Simulation summary

Within PBE, ordered Ga0.6Al0.4Sb (11-20) (R3m) (4.4 Å film) is found to have an electron affinity of 3.80 eV. Within AM05, SnGe2Se3 (11-20) (P3m1) (8.0 Å film) (remark: doubtful: it includes the strain energy of another functional's geometry) is found to have a surface energy of 0.25 J/m². Within LDA, an oxygen substitutional on nitrogen (ON) in rocksalt TiN (Fm-3m) (1 in 16) (remark: doubtful: it includes the strain energy of another functional's geometry) is found to have a substitution energy of -1.48 eV. A neutral interstitial boron atom (B_i) in 2H-CrSe2 (under +1% of biaxial strain in the (0001) plane, 24-atom cell) was studied in rev-vdW-DF2, where its net spin moment of the cell equals 1 μB and its largest spin moment on one atom equals 0.598 μB. Within PBE, BaSrHfTiO6 (P4/nmm) (remark: doubtful: it includes the strain energy of another functional's geometry) is found to have an energy of formation of -3.31 eV per atom. A neutral carbon-site vacancy (VC) in GeSi2C2Sn (I-4m2) (30-atom cell) was studied in r²SCAN, where its density of states within about 0.4 eV of the Fermi level equals 0.178 states/eV per atom. CeNi2GaAs (I4mm) was studied in PBEsol, where its elastic constant C11 equals 197.0 GPa, its elastic constant C12 equals 83.92 GPa, its elastic constant C13 equals 105.5 GPa, its elastic constant C33 equals 180.1 GPa and its elastic constant C44 equals -13.32 GPa. Pb2SnSi3Ge6 (10-10) (P31m) (18.7 Å film) was studied in r²SCAN, where its work function equals 4.13 eV. The (001) surface of reidite (ZrSiO4) (I41/a) (13.1 Å film) was studied in r²SCAN, where its surface energy equals 1.15 J/m². Bi4SeS5 (Pm) was studied in vdW-DF-C09, where its volume equals 26.2 Å³ per atom. α-quartz SiO2 (0001) (P3_221) (9.1 Å film) was studied in PBE0@PBE, where its theoretical smallest direct gap equals 6.452 eV. In experiments on bulk SiO2 (P42/mnm), the optical gap is 8.75 eV (single crystal, 290 K, optical absorption threshold). Within r2SCAN+D4, a neutral nitrogen-site vacancy (VN) in NaNCO (R3m) (52-atom cell, from the pure elements) (remark: doubtful: it includes the strain energy of another functional's geometry) is found to have a defect formation energy of 3.66 eV. Within rigid-ion Morse (force field), ordered Mg0.5Zn0.5O (010) (Cm) (6.5 Å film) is found to have a surface energy of 1.27 J/m². A neutral aluminum-site vacancy (VAl) (next to 6 Al and 6 Ti) in Al2Ti (Cmcm) (36-atom cell) was studied in PBEsol, where its density of states within about 0.4 eV of the Fermi level equals 0.719 states/eV per atom. An isolated sheet of ZrHf2S4Te2 was studied in PBE+rVV10L, where its electron affinity equals 5.04 eV. The (11-20) surface of delafossite AgAlO2 (R-3m) (4.3 Å film) was studied in HSE06@PBE, where its ionization potential equals 6.20 eV.